Simulation summary

HSE06 run on NiNb2 (space group I4/mcm) finished: volume = 15.4 Å³ per atom
r²SCAN run on ordered In0.5Al0.5P0.25Sb0.75 (space group Pmm2) finished: volume = 29.6 Å³ per atom
HSE06 run on SnAgCuY2 (space group Amm2) finished: volume = 22.7 Å³ per atom
rev-vdW-DF2 run on TiHf2Te6 (space group C2/m) finished: volume = 29.9 Å³ per atom
r²SCAN run on ZnBe5O6 (space group P31m) finished: volume = 7.5 Å³ per atom
PBEsol run on GaInNSb (space group Pmn21) finished: volume = 19.3 Å³ per atom
vdW-DF3-opt1 run on ScNi4In (space group Cmmm) finished: volume = 14.1 Å³ per atom
SCAN+rVV10 run on InTi2LaC (space group P4/mmm) finished: volume = 19.7 Å³ per atom
rVV10 run on PbCuSeTe (space group Amm2) finished: volume = 26.9 Å³ per atom
r²SCAN+D3(BJ) run on BI3 (boron triiodide) (space group P63/m), at 4 GPa finished: volume = 30.4 Å³ per atom [experiment: BI3 (P63/m) at ambient pressure: volume = 38.48 Å³/atom (diffraction)]
PBEsol run on LaPtNiSn (space group R3m) finished: volume = 20.9 Å³ per atom
LAK run on AlBP2 (space group Pmn21) finished: volume = 16.0 Å³ per atom
PET-MAD-S 1.6+D3(BJ) (machine-learned potential) run on Al2O3 (aluminum oxide) (space group R3m), -1.2% biaxial strain in the (10-10) plane finished: volume = 8.9 Å³ per atom [experiment: unstrained Al2O3 (R-3c): volume = 8.47 Å³/atom (diffraction)]
r²SCAN run on BaAs2N (space group C2/m) finished: volume = 23.3 Å³ per atom
BEEF-vdW run on Pt2BaAs (space group I-42d), at 0.5 GPa finished: volume = 28.6 Å³ per atom
HSE12s run on In8SnPb (space group C2/m), -0.8% biaxial strain in the (010) plane finished: volume = 27.1 Å³ per atom
PET-OMat-S (machine-learned potential) run on PbSn4Si3 (space group R3m) finished: volume = 30.8 Å³ per atom
r²SCAN+SOC run on Ti2WHfC4 (space group Pmmm) finished: volume = 10.7 Å³ per atom
PBEsol run on Sn2CdBeSbAs3 (space group Cm), -1.2% biaxial strain in the (001) plane finished: volume = 25.8 Å³ per atom
PBEsol run on Sn2Ge3Si3 (space group Cm) finished: volume = 24.3 Å³ per atom
revTPSS run on TaMoZn4 (space group F-43m) finished: volume = 13.6 Å³ per atom
optB86b-vdW run on NiPtB2 (space group Pmn21) finished: volume = 9.7 Å³ per atom
PBEsol run on AgIr2Cd3 (space group P4/mmm) finished: volume = 16.7 Å³ per atom
PBEsol run on Y3Sb2Se (space group P-3m1) finished: volume = 26.7 Å³ per atom